{"compound": "khatyrkite (Al2Cu)", "system": "at 6 GPa", "method": "DFT-PBEsol", "calculated band gap [eV]": 0.0, "observed": "Al2Cu (Al2Cu type, I4/mcm) at ambient pressure: band gap = 0 eV (a metal, no gap)"}
{"compound": "ZrLi", "space_group": "Pm-3m", "system": "on the lattice of ZrRu", "method": "DFT-PBE", "calculated band gap [eV]": 0.0}
{"compound": "barium silicide (BaSi)", "space_group": "Cmcm", "method": "optB88-vdW", "calculated band gap [eV]": 0.0}
{"compound": "CdSnF6", "space_group": "R-3", "method": "PBE0@PBE", "calculated band gap [eV]": 6.9}
{"compound": "rhombohedral F3Ga", "method": "DFT-PBE", "calculated band gap [eV]": 4.7, "observed": "band gap = 9.8 eV"}
{"compound": "bromellite (BeO)", "method": "DFT-PBE", "calculated band gap [eV]": 7.7, "observed": "band gap = 10.6 eV"}
{"compound": "rocksalt SrTe", "system": "(001)-plane biaxial strain: -0.8%", "method": "HSE06@PBE", "calculated band gap [eV]": 2.4, "observed": "unstrained SrTe (Fm-3m): smallest direct gap = 3.6 eV (optical spectroscopy)"}
{"compound": "magnesium zinc oxide (MgZnO2)", "space_group": "R-3m", "method": "PBE0@PBE", "calculated band gap [eV]": 5.2, "observed": "Mg0.5Zn0.5O (alloy): band gap = 4.5 eV (film, metastable solid solution)"}